According to DFT (r2SCAN), Hf3Co4Si4 in Immm (no spin) has a cell volume per atom of 13.6 Å^3/atom.
According to DFT (r2SCAN), InVO4 in P-1 has a cell volume per atom of 11.3 Å^3/atom. When InVO4 (Cmcm) is measured, the volume is 13.53 Å³/atom (diffraction).
At the DFT (r2SCAN) level, YFe4Si2 in Pnnm (spin-paired calculation) shows a cell volume per atom of 12.9 Å^3/atom.
At the DFT (r2SCAN) level, Th3Pt4 in R-3 shows a cell volume per atom of 22.7 Å^3/atom.
At the DFT (r2SCAN) level, CrB-type YGe in Cmcm shows a cell volume per atom of 22.8 Å^3/atom.
According to DFT (r2SCAN), ScPd15Pb4 in P4/mmm has a cell volume per atom of 16.7 Å^3/atom.
At the DFT (r2SCAN) level, spinel Y2MgS4 shows a cell volume per atom of 24.7 Å^3/atom.
At the optB86b-vdW level, Y3C2 in C2/m shows a cell volume per atom of 20.1 Å^3/atom.
According to DFT (r2SCAN), C15 ZrFe2 in Fd-3m has a cell volume per atom of 14.9 Å^3/atom. Measurements on it find a volume of 14.83 Å³/atom (diffraction).
According to DFT (r2SCAN), Lu2Mn2O7 in Fd-3m has a cell volume per atom of 10.7 Å^3/atom.
At the DFT (r2SCAN) level, ZrFe5Si3 in P4/mmm shows a cell volume per atom of 13.0 Å^3/atom.
According to r2SCAN+rVV10, Mg6Se5S in C2/m has a cell volume per atom of 19.8 Å^3/atom.
According to DFT (r2SCAN), antifluorite Rb2O in Fm-3m has a cell volume per atom of 25.6 Å^3/atom. In the lab, it shows a volume of 25.52 Å³/atom (diffraction).
According to r2SCAN+rVV10, In2BiP in I-42d has a cell volume per atom of 31.0 Å^3/atom.
At the hybrid DFT (HSE06) level, Ni6O7 in P-1 shows a cell volume per atom of 9.5 Å^3/atom.
At the DFT (r2SCAN) level, Sr3Ta2O7 in I4/mmm shows a cell volume per atom of 13.9 Å^3/atom.
According to DFT (r2SCAN), ScGa(BO3)2 in R-3 has a cell volume per atom of 9.3 Å^3/atom.
According to DFT (r2SCAN), hexagonal CsMgCl3 in P63/mmc has a cell volume per atom of 28.6 Å^3/atom.
According to DFT (r2SCAN), CaZrP2 in R-3m has a cell volume per atom of 21.3 Å^3/atom.
At the DFT (r2SCAN) level, NaI3O8 in P-4 shows a cell volume per atom of 16.0 Å^3/atom.
At the r2SCAN+rVV10 level, LiAlGeSe4 in I-4 shows a cell volume per atom of 24.3 Å^3/atom.
At the DFT (r2SCAN) level, Ti3Nb2C4 in C2/m shows a cell volume per atom of 11.7 Å^3/atom.
According to DFT (r2SCAN), Sm2Co2Ga in Immm has a cell volume per atom of 19.6 Å^3/atom.
At the r2SCAN+U level, Gd2CuO4 in I4/mmm shows a cell volume per atom of 12.8 Å^3/atom. As measured, it has a volume of 12.75 Å³/atom (diffraction).
According to DFT (r2SCAN), Ti3TaN2 in Cmcm has a cell volume per atom of 12.6 Å^3/atom.
At the DFT (r2SCAN) level, Ba2Mg3H10 in C2/m shows a cell volume per atom of 12.7 Å^3/atom.
At the DFT (r2SCAN) level, VMnFe4Si2 in R-3m shows a cell volume per atom of 10.8 Å^3/atom.
At the r2SCAN+rVV10 level, SmTl in P4/mmm shows a cell volume per atom of 27.7 Å^3/atom. Experiment gives SmTl (P4/mmm) a volume of 27.63 Å³/atom (diffraction).
At the DFT (r2SCAN) level, Ti3MoGa2 in Cmmm shows a cell volume per atom of 15.6 Å^3/atom.
According to DFT (r2SCAN), monoclinic double perovskite Sr2CaMoO6 has a cell volume per atom of 13.8 Å^3/atom. Experiment gives it a volume of 13.79 Å³/atom (diffraction).
According to DFT (r2SCAN), ZrNbH4 in P4/mmm has a cell volume per atom of 8.5 Å^3/atom.
At the DFT (r2SCAN) level, ZrTaSb in I4/mmm shows a cell volume per atom of 21.1 Å^3/atom.